r2SCAN gives the (110) face of Ag2BeSiTe4 (space group I-42m, #121) (remark: may be polar) a γ_surf of 0.33 J/m2. r2SCAN+rVV10 gives ZnB2Se4 (space group I-4) a heat of formation of -0.34 eV/atom. r2SCAN+rVV10 predicts that the (0001) face of TiSeS (space group P3m1, #156) has a γ_surf of 0.18 J/m2. Boltzmann equation in PET-MAD, on a structure that the potential relaxed and DFT didn't gives K2WSeO6 (space group P2_13, #198) (temperature: 300) a phonon ⟨Γ/ω⟩ at room temperature (MLIP, BTE) of 17.37 %. r2SCAN+rVV10 predicts that ZrF2 (space group P6_3/mmc, #194) has a heat of formation of -3.16 eV/atom. r2SCAN predicts that LuAl3S6 (space group R3, #146) has a net magnetic moment μ of 0.00 μB/atom. r2SCAN predicts that HgAs2 (space group Pna2_1, #33) (temperature: 300) has a maximum directional lattice thermal conductivity at room temperature from the Boltzmann transport equation with r2SCAN of 0.99 W/(m K), a r2SCAN-BTE orientationally averaged lattice thermal conductivity at room temperature in the isotopically pure limit of 0.81 W/(m K), a 4ph scattering rate Γ_4ph normalised by the total rate for heat-carrying modes at room temperature (BTE with r2SCAN force constants) of 25.1 %, a phonon MFP at 50% of cumulative κL at room temperature from the Boltzmann transport equation with r2SCAN of 60.6 nm, a κph,a (300 K, r2SCAN BTE) of 0.85 W/(m K) and a BTE-calculated b-direction phonon thermal conductivity κph at room temperature in r2SCAN of 0.58 W/(m K). r2SCAN predicts that Li2O (space group I4_1/amd, #141) has an optical dielectric constant of 2.63, a minimum optical vibrational frequency of 201 cm⁻¹, a wavenumber of the highest vibrational mode at the Brillouin zone center with TO–LO splitting of 737 cm⁻¹ and a reciprocal effective permittivity for polarons (1/ε∞ − 1/ε0) of 0.184. When Li2O (Fm-3m) is measured, the electronic permittivity is 2.68 (infrared reflectivity). r2SCAN with the gap of HSE06, with independent particles predicts that ScHf2Pt3SnGeBi (space group Imm2, #44) has a film extinction coefficient at 365 nm of 2.81 and an optical constant n of the film at a wavelength of 365 nm of 3.68. r2SCAN predicts that Cu6HfTaTe7I (space group R3m, #160) has a bulk modulus of 29 GPa. r2SCAN+rVV10 predicts that the (0001) surface of MoN2H2 (space group P63/mmc) has an IP of 3.14 eV. r2SCAN+U predicts that LaYNi2O7 (space group Imma, #74) has a heat of formation of -2.10 eV/atom. r2SCAN gives GaSeCl (space group Pnnm, #58) a net magnetic moment μ of 0.00 μB/atom. r2SCAN predicts that Mg8Cu2AgIn3 (space group P4/mmm, #123) has a heat of formation of -0.11 eV/atom. r2SCAN predicts that the (100) face of PON (space group Cc, #9) has a γ_surf of 1.30 J/m2. r2SCAN predicts that B18O21N4 (space group R32) has a direction-averaged CLTE at room temperature (full QHA with r2SCAN) of -10.1 ppm/K and an absolute ratio of negative- to positive-Grüneisen mode contributions to thermal expansion at room temperature, calculated with r²SCAN of 185 %. r2SCAN gives Rb2ZrAs2 (space group Ibam) an optical dielectric constant of 6.01. r2SCAN gives NiBeAl3 (space group Cmcm, #63) (spin-orbit: if heavy) an electrical resistivity of a square nanowire 8 nm wide at room temperature (r2SCAN, with any SOC correction) of 20.2 μΩ-cm. linear response in r2SCAN predicts that HoAu (space group Cmcm) has an electron-phonon mass enhancement parameter λ at the r2SCAN level of 0.39. HSE06, on the structure from r2SCAN predicts that KNa3Li4(O2)4 (space group P-3m1, #164) has a high-frequency dielectric constant (HSE06) of 2.43. HSE06 gives LaMg2NbN4 (space group I-42m) a calculated energy band gap of 3.67 eV. r2SCAN predicts that Zn2SnAs2Se (space group I-4m2, #119) has a bulk modulus of 63 GPa. Boltzmann transport in two models of scattering (r2SCAN's bands fitted to HSE06's, with spin-orbit coupling) gives AgCdAuGeTe4 (space group I-4) (temperature: 300, bands: hse06, doping: 20) a two-signed Seebeck coefficient S (T = 300 K) of -22 uV/K. HSE06 predicts that GeSe (space group P2_13, #198) has a calculated energy band gap of 1.62 eV. As measured, GeSe (Pnma) has a band gap of 1.0 eV (single crystal, optical absorption). r2SCAN predicts that LiPrZn2Al2 (space group Cmmm, #65) has a rigidity modulus of 47 GPa and a Young's modulus (Y) of 115 GPa. r2SCAN predicts that LaC6O (space group P-3m1, #164) has a density of 4.26 g cm⁻³, an energy relative to competing phases of 15 meV atom⁻¹, a crystal binding energy relative to isolated atoms of 7.35 eV/atom and a N(EF) of 0.28 per eV per atom. DD-r2SCANH with spin-orbit coupling predicts that Na4Ba3SrTi4Ta4O24 (space group R3m, #160) has a calculated energy band gap of 4.05 eV. r2SCAN+rVV10 gives PbBi3 (space group R3m, #160) (no spin) a heat of formation of 0.05 eV/atom. phonons at Γ and the response to a field (r2SCAN+rVV10) predicts that SrCd2Sb2 (space group P-3m1, #164) (temperature: 600, bands: hse06, carriers: holes, doping: 19) has a static relative permittivity supplied to AMSET of 20.4 and an effective polar phonon energy of 20 meV. r2SCAN gives the (311) face of Ca6HfO8 (space group Fm-3m, #225) a γ_surf of 1.45 J/m2. r2SCAN+rVV10 predicts that the (10-10) surface of Ba3ZnTe2S3 (space group P63/m) has a γ_surf of 0.38 J/m2. r2SCAN+rVV10 predicts that CsRbInSb2 (space group Cmcm) has a cell volume per atom of 41.7 Å³ per atom.